Simulation summary

Calculations on O1 Pb1 Ti3 (space group Pm$\bar{3}$m, No. 221) with SevenNet-0 (machine-learned potential) yield a mean atomic volume of 15.1 Å³/atom.
Calculations on La4Ni3PtO10 (space group P-1) (-2% biaxial strain in the (001) plane) with PBEsol yield a magnetic moment per atom of 0.16 μB/atom.
With PBEsol, we obtain for Ca2 Ga3 Ir4 Zn1 (space group P$\bar{4}$m2, No. 115) an E$_f$ of -0.47 eV atom⁻¹.
Calculations on As2 Ga3 In2 Sb3 (space group R3m, No. 160) (under biaxial strain of +0.8% in the (0001) plane) with GAM yield a mean atomic volume of 31.9 Å³/atom.
With DD-r2SCANH, we obtain for BN (boron nitride) (space group P$\bar{6}$m2, No. 187) (under uniaxial strain of +3% in the [1$\bar{1}$00] direction, other dimensions fixed) a calculated smallest direct gap of 6.714 eV. Measurements on BN (hexagonal (layered), P63/mmc) find a smallest direct gap of 6.42 eV (film, 300 K, photocurrent excitation spectroscopy).
Calculations on Nb2 Pd1 Se4 (space group C2/m, No. 12) with HISS yield a mean atomic volume of 19.9 Å³/atom.
Calculations on Hf1 Pt1 Rh1 Zn1 (space group I$\bar{4}$m2, No. 119) with PBEsol+DMFT yield a calculated band gap of 0.00 eV.
Calculations on Al1 Ta5 (space group C2/m, No. 12) (at p = 6 GPa) with HISS yield a calculated band gap of 0.00 eV.
Calculations on Bi1 In2 La1 Se4 (space group P2/m, No. 10) (under biaxial strain of +2.4% in the (010) plane) with PBEsol yield a mean atomic volume of 30.0 Å³/atom.
With vdW-DF-cx, we obtain for Fe1 I4 Li1 (space group P2/m, No. 10) (FM state) a N(E) within ~0.4 eV of E$_F$ of 0.846 states/eV per atom, a spin polarization near the Fermi level of -25.97 % and a maximum site-projected spin moment of 3.448 Bohr magnetons.
Calculations on Ta4VWMn2 (space group P4/mmm) (+3% biaxial strain in the (001) plane) with GAM yield a N(E) within ~0.2 eV of E$_F$ of 0.777 states/eV per atom, an E$_{strain}$ of 31.71 meV atom⁻¹ and an average of the two in-plane principal stresses (tension taken as positive) of 10.68 GPa.
Calculations on PtS (platinum(II) sulfide) (space group P4$_2$/mmc, No. 131) (under biaxial strain of -0.75% in the (001) plane) with GFN1-xTB (tight binding) (remark: doubtful: it relaxed to a cell whose proportions differ from the given one's by over 8%) yield an E$_{strain}$ of 0.564 meV atom⁻¹ and an average of the two in-plane principal stresses (tension taken as positive) of -0.649 GPa.